crystal, space group, case, functional, remark, result, observed
tetragonal Cu2CdGeSe4, -, -, r2SCAN meta-GGA, -, lattice parameter a 5.777 Å; cell parameter along the c axis 11.09 Å; ρ 5.638 g/cm3; average nearest-neighbor distance ⟨dNN⟩ 2.440 Å; smallest first-neighbour distance of germanium 2.407 Å; longest Ge–X distance (X = first-shell neighbor) 2.407 Å, "a = 5.75 Å, density 5.707 g/cm³ (stannite, 300 K, X-ray)"
h-BN, P63/mmc, "+2% biaxial strain in the (0001) plane, other dimensions held", BLYP, -, electron effective mass m* 0.52 mₑ, -
PbCdTe2, Fd-3m, -, MS2, doubtful: it includes the strain energy of another functional's geometry, heat of formation -0.32 eV per atom, -
LaSc2S4Br, P4/mmm, -, DFT (PBEsol), -, lattice parameter a 4.771 Å; cell parameter along the c axis 10.04 Å; ρ 3.175 g/cm3; average nearest-neighbor distance ⟨dNN⟩ 2.557 Å, -
SnO2, P42/nmc, -, PET-MAD-S 1.6 (machine-learned potential), -, cell volume per atom 11.4 Å3/atom, SnO2 (P42/mnm): volume 11.92 Å³/atom (diffraction)
Fe2O3, R-3c, +3% isotropic strain within the (0001) plane, DFT (PBEsol), doubtful, strain-induced change in total energy 15.19 meV per atom, -
RbYOTe, Pmm2, -0.75% isotropic strain within the (001) plane, DFT (PBEsol), -, lattice parameter a 3.851 Å; unit-cell parameter b 5.294 Å; cell parameter along the c axis 6.369 Å; ρ 4.067 g/cm3; average nearest-neighbor distance ⟨dNN⟩ 2.530 Å; smallest first-neighbour distance of yttrium 2.135 Å, -
ordered NbAs0.5P1.5, Cm, -, DFT (PBE), without LO-TO splitting, highest phonon wavenumber at q = 0 (without LO–TO splitting) 381 1/cm, -
LiPdSi2, Cmcm, -, DFT (PBE), -, heat of formation -0.30 eV per atom, -
HfGe2SiO8, P3, -1.2% biaxial strain in the (0001) plane, CHGNet 0.3.0 (machine-learned potential), -, cell volume per atom 19.0 Å3/atom, -
BiNbBr8, C2/m, -0.75% biaxial strain in the (001) plane, PET-OMat-S+D3(BJ) (machine-learned potential), -, cell volume per atom 32.2 Å3/atom, -
KBBF (KBe2BO3F2), -, -, r2SCAN meta-GGA, -, theoretical Eg^dir 6.995 eV, optical gap 8.43 eV (UV absorption edge)
CrTiN2, P63/mmc, -, MACE-MPA-0 (machine-learned potential), -, heat of formation -0.95 eV per atom, -
GeTiN2, R-3m, -, MACE-MPA-0 (machine-learned potential), -, lowest zone-center optical phonon frequency (negative if imaginary) -315.8 1/cm, -
Sc2YN3, I4/mmm, in the Sc2InN3 lattice, PET-MAD-S 1.6 (machine-learned potential), without LO-TO splitting, highest phonon wavenumber at q = 0 (without LO–TO splitting) 619 1/cm, -
ordered Mg0.375Zn0.625O, Pm, -2% uniaxial deformation along [001], PW91, -, directional harmonic mean hole mass ⟨1/mh*⟩⁻¹ 0.752 mₑ, -
ordered CdGe0.5Si0.5O3, R3, -, DFT-LDA, doubtful: it includes the strain energy of another functional's geometry, heat of formation -1.98 eV per atom, -
ordered W0.5Mo0.5, Cmmm, +1% isotropic strain within the (100) plane, EAM (force field), -, cell volume per atom 16.0 Å3/atom, -
HfTa3, Cmmm, -1.5% uniaxial deformation along [001], DFT (PBEsol), -, lattice parameter a 3.330 Å; unit-cell parameter b 4.739 Å; cell parameter along the c axis 9.323 Å; ρ 16.28 g/cm3; average nearest-neighbor distance ⟨dNN⟩ 2.812 Å; smallest first-neighbour distance of tantalum 2.784 Å, -
TaWSe4, P-3m1, "+1.6% uniaxial strain along [1-100], other dimensions held", DFT-LDA, -, DOS within ~0.4 eV of EF 0.339 states/eV per atom, -
NiAuSi4, P4/mmm, at 6 GPa, revPBE, doubtful, DOS within ~0.2 eV of EF 0.358 states/eV per atom, -
Sr4Nb2O9, P-3m1, -, DFT (PBE), -, theoretical Eg^dir 3.063 eV, -
InI, -, "sheet, -1.6% biaxial strain in its plane", HSEsol, -, CBM depth below vacuum 2.48 eV, -
ordered MnP0.5As0.5, Pmn21, +1.5% isotropic strain within the (001) plane, DFT (PBEsol), -, net magnetic moment μ 0.77 μ_B/atom, -
GaAlSeO6, P-421m, -, DFT (PBE), -, heat of formation -1.50 eV per atom, -
LaY5Al2O12, Cm, -, r2SCAN meta-GGA, -, cell volume per atom 13.4 Å3/atom, -
ordered Hf0.5Zr0.5O2, P-4m2, at a pressure of 9 GPa, PET-OMat-S (machine-learned potential), -, lowest zone-center optical phonon frequency (negative if imaginary) 117.3 1/cm, -
Co3Ni4Cu3, P3m1, -2% isotropic strain within the (0001) plane, r2SCAN meta-GGA, -, lattice parameter a 2.426 Å; cell parameter along the c axis 20.66 Å; ρ 9.500 g/cm3; average nearest-neighbor distance ⟨dNN⟩ 2.424 Å; smallest first-neighbour distance of nickel 2.426 Å; longest Ni–X distance (X = first-shell neighbor) 2.535 Å, -
hexagonal diamond Sn, -, -, GFN1-xTB (tight binding), without LO-TO splitting, highest phonon wavenumber at q = 0 (without LO–TO splitting) 224 1/cm, "Sn (beta-Sn, body-centred tetragonal, I41/amd): highest zone-centre phonon 125.1 cm⁻¹ (300 K, Raman scattering)"
InAl4N5, R-3m, -2.25% biaxial strain in the (0001) plane, DFT (PBEsol), without LO-TO splitting, highest phonon wavenumber at q = 0 (without LO–TO splitting) 823 1/cm, -
Rb4CrPtF12, R-3m, -, PET-OMat-S (machine-learned potential), -, VRH shear modulus G 6.37 GPa; isotropic Young's modulus in the Voigt–Reuss–Hill (VRH) scheme 16.83 GPa; single-crystal elastic constant C11 24.49 GPa; single-crystal elastic constant C12 11.56 GPa; single-crystal elastic constant C13 10.95 GPa; single-crystal elastic constant C33 24.85 GPa, -
hcp Cu, P63/mmc, -, PW91, doubtful: it includes the strain energy of another functional's geometry, total-energy difference E − E_I4/mmm -30.14 meV per atom, -